Simulation summary

trigonal HfSiC2 (11-20) surface (P3m1), 8.2 Å thick layer by HSE06@PBE -> ionization energy 4.02 eV
monoclinic ordered Al0.25Ga0.75N (010) surface (Cm), 4.7 Å thick layer by DFT-r2SCAN -> ionization energy 5.76 eV
Hf2ZrS2Se4 (Cm), sheet, 2 layers by PBE+D3(BJ) -> ionization energy 5.62 eV
zinc blende InSb (110) surface (F-43m), 9.1 Å thick layer by DFT-r2SCAN -> ionization energy 4.79 eV; vs experiment: ionisation energy = 4.84 eV (single crystal, (110) face, 1x1 surface)
rhombohedral ordered PbSe0.8Te0.2 (11-20) surface (R-3m), 8.7 Å thick layer by DFT (LDA) -> ionization energy 4.98 eV
rhombohedral BiSbTe3 (R3m), 2D slab, 3-layer slab by PBE0@PBE (remark: doubtful) -> ionization energy 4.98 eV
rutile SnO2 (001) surface (P42/mnm), 4.8 Å thick layer by vdW-DF-cx -> ionization energy 6.32 eV; vs experiment: SnO2 (rutile, P42/mnm): ionisation energy = 8.5 eV
zinc-blende SiGe (F-43m), (110) surface, 3.9 Å film, hydrogen-capped by HSEsol -> ionization energy 5.47 eV
SnAsSe3, 2D slab by DFT-PBE -> ionization energy 5.30 eV
monoclinic Bi3SbTe6 (Cm), 2D slab, 2-layer slab by r2SCAN+D3(BJ)-ATM (remark: doubtful) -> ionization energy 4.97 eV
monoclinic LiBO2 (010) surface, 8.7 Å thick layer by DFT-r2SCAN -> ionization energy 6.72 eV
orthorhombic Cd3SSe2 (010) surface (Imm2), 19.1 Å thick layer by DFT-PBEsol -> ionization energy 5.76 eV